formula	symmetry	system	functional	remark	average volume per atom [Å^3/atom]	measured
cubic Zr3Sn	Pm-3m, cubic	-	optB88-vdW	-	22.2	Zr3Sn (Pm-3n): volume 22.31 Å³/atom (diffraction)
rhombohedral Ag2CaSnCl6	R3, rhombohedral	-	WC	-	25.9	-
monoclinic Bi3SbIn4O12	Pm, monoclinic	-	PBEsol	-	13.6	-
orthorhombic GaAs	Cmc21, orthorhombic	-	MACE-MPA-0 (machine-learned potential)	-	23.7	GaAs (F-43m): volume 22.59 Å³/atom (diffraction)
tetragonal ordered MgS0.5Te0.5	I-42d, tetragonal	at p = 3 GPa	PET-OMAD-S+D3(BJ) (machine-learned potential)	-	25.0	-
hexagonal ordered W0.75Mo0.25Se2	P-6m2, hexagonal	+1.2% biaxial strain parallel to (0001)	GFN1-xTB (tight binding)	doubtful: it relaxed to a cell whose proportions differ from the given one's by over 8%	19.4	-
L12 Ni3Co	-	-	PBEsol	-	10.4	-
orthorhombic ordered Cd0.2Hg0.8S0.2Te0.8	Imm2, orthorhombic	-	LDA	-	31.8	-
NaSr2AcTe2Se2	P2/m	+3% uniaxial strain along [010]	PET-OMat-S (machine-learned potential)	-	34.7	-
TaNbV2Al2	Imm2	-	r2SCAN+SOC	-	15.5	-
alpha-cristobalite SiO2	P41212	-	PBEsol	-	14.8	volume 14.11 Å³/atom (10 K, diffraction)
Na2In3Cl5	C2/m	-	r2SCAN+SOC	-	27.7	-
V2GaC	R3m	-	HSE06	-	11.6	-
tetragonal Sc2HfCo3	P4/mmm, tetragonal	-	MACE-MPA-0 (machine-learned potential)	-	15.4	-
GaAlN2	R3m	-	LDA	-	10.6	-
rhombohedral Mg2LaNbO6	R3, rhombohedral	-	LDA	-	11.5	-